KW2O4 [Fd-3m], at 3 GPa / PBEsol / volume 13.6 Å³/atom
fcc Pt, -1.2% (111) biaxial strain / PET-OMAD-S (machine-learned potential) / energy relative to the unstrained cell 3.797 meV/atom / mean in-plane stress, positive in tension -3.526 GPa
IrInAs [F-43m] / PET-MAD-S 1.6 (machine-learned potential) / energy of formation -0.14 eV/atom
BaSrOTe [P4/mmm, tetragonal] / PBE (remark: without LO-TO splitting) / top optical phonon 183 cm-1
4H diamond (C) [P6<sub>3</sub>/mmc, hexagonal] / r2SCAN / calculated band gap 4.77 eV; vs measured: C (phase not stated): band gap = 5.5 eV (indirect)
HfZrN<sub>2</sub> [P-1, triclinic] / PBEsol / density 10.69 g/cm³ / mean distance to the nearest neighbour 2.251 Å
ErPtCu<sub>4</sub> [F-43m, cubic] / PET-OMat-S (machine-learned potential) / bulk modulus 131 GPa
ZrSi<sub>5</sub>C<sub>6</sub> [P3m1, trigonal] / SevenNet-0 (machine-learned potential) / volume 11.4 Å³/atom
Ni<sub>2</sub>SiO<sub>5</sub> [Cmc2<sub>1</sub>, orthorhombic] / PBE+U / lattice constant a 14.34 Å / lattice constant b 5.027 Å / lattice constant c 5.197 Å
YAl<sub>4</sub>GaN<sub>6</sub> [P3m1, trigonal] / r2SCAN+rVV10 (remark: doubtful) / mean electron mass 0.38 m_e
HfVCSi [R3m, rhombohedral], under 5 GPa / PBEsol / lattice constant a 3.058 Å / lattice constant c 19.29 Å / density 8.599 g/cm³ / mean distance to the nearest neighbour 2.218 Å / shortest distance from Si to its first shell of neighbours 2.578 Å / longest distance from Si to its first shell of neighbours 3.058 Å
Fe<sub>3</sub>NiB<sub>4</sub> [Imm2, orthorhombic], -1% [001] uniaxial strain / MACE-MPA-0 (machine-learned potential) / energy relative to the unstrained cell 0.863 meV/atom / uniaxial stress, positive in tension -3.568 GPa
Ag<sub>2</sub>AuSn [P3m1, trigonal], +0.5% (0001) biaxial strain / RPBE (remark: doubtful) / density of states within about 0.2 eV of the Fermi level 0.333 states/eV per atom
HfO<sub>2</sub> [P4<sub>2</sub>/nmc, tetragonal] / AM05 / elastic constant C33 345.2 GPa / elastic constant C44 27.64 GPa / Poisson's ratio (Hill average) 0.342; vs measured: HfO2 (phase not stated): Poisson's ratio = 0.2
beta-quartz SiO<sub>2</sub>, -1.2% (0001) biaxial strain / PBE0@PBE / calculated band gap 8.15 eV; vs measured: unstrained SiO2 (phase not stated): band gap = 9.0 eV (300 K)
CdNiSe<sub>2</sub> [R3m, rhombohedral], +1.6% (0001) biaxial strain / PET-OMat-S (machine-learned potential) / volume 24.2 Å³/atom
CsCl-type VRu / LDA / density of states within about 0.2 eV of the Fermi level 1.530 states/eV per atom
CdTiO<sub>3</sub> [R3c, rhombohedral] / GW (G₀W₀@PBE) / calculated smallest direct gap 3.721 eV; vs measured: CdTiO3 (Pnma): band gap = 2.8 eV (powder, diffuse reflectance)
Cd<sub>2</sub>TeSe [P-4m2, tetragonal] / mBJ / hole mass (harmonic mean over directions) 0.348 m_e
InGaN2 [P-4m2] / r2SCAN / calculated band gap 0.64 eV; vs measured: In0.5Ga0.5N (alloy, wurtzite, P63mc): band gap = 1.75 eV (film, 295 K, optical absorption)
MgZnO<sub>2</sub> [Cm, monoclinic], +3% [001] uniaxial strain / PBE / calculated band gap 1.81 eV; vs measured: MgZnO2 (alloy, P63mc): band gap = 4.5 eV (film)
MoAsF [R3m, rhombohedral] / LDA / mean electron mass 0.83 m_e
In<sub>4</sub>Sn<sub>3</sub>Pb [I-42m, tetragonal] / PBE+D3 / calculated band gap 0.00 eV
BaPbZr<sub>2</sub>O<sub>6</sub> [P4/mmm, tetragonal], +1.5% [110] uniaxial strain / PBEsol / mean electron mass 0.46 m_e